First-principles data

H4SnP2F2 in C2/m was studied in RPA@r2SCAN, where its formation energy equals -0.65 eV/atom.

When SiP (Cmc21) is measured, the volume is 20.64 Å³/atom (293 K, diffraction). Within HSE06+D3(BJ), SiP in R-3m is found to have a volume of 19.1 Å³/atom.

Within r2SCAN+D3(BJ), 2H-NbS2 (+1.2% biaxial strain in the (0001) plane) is found to have a density of states within about 0.2 eV of the Fermi level of 0.939 states/eV per atom, an energy relative to the unstrained cell of 4.587 meV/atom and a mean in-plane stress, positive in tension of 2.921 GPa.

Within DFT-HSE06, Sr3CaBr8 in I4/mmm (+1.5% uniaxial strain along [001]) is found to have a lowest optical phonon at the zone centre (negative if imaginary) of -25.60 cm⁻¹.